DFT results

| Crystal | Space group | Method | P-wave velocity [km s⁻¹] | Transverse sound speed c_T [km s⁻¹] | Debye characteristic temperature [K] | observed |
|---|---|---|---|---|---|---|
| α-Ti2O3 | - | optB88-vdW | 8.62 | 4.41 | 672 | longitudinal speed of sound = 8.535 km/s (α-Al2O3 type, 296 K, Hill average of single-crystal constants, ultrasonic pulse), transverse speed of sound = 4.529 km/s (α-Al2O3 type, 300 K, Hill average of single-crystal constants, ultrasonic pulse), Debye temperature = 674 K (calorimetric, specific heat) |
| CaMgSi | Pnma | revPBE+D3 | 7.03 | 4.41 | 518 | - |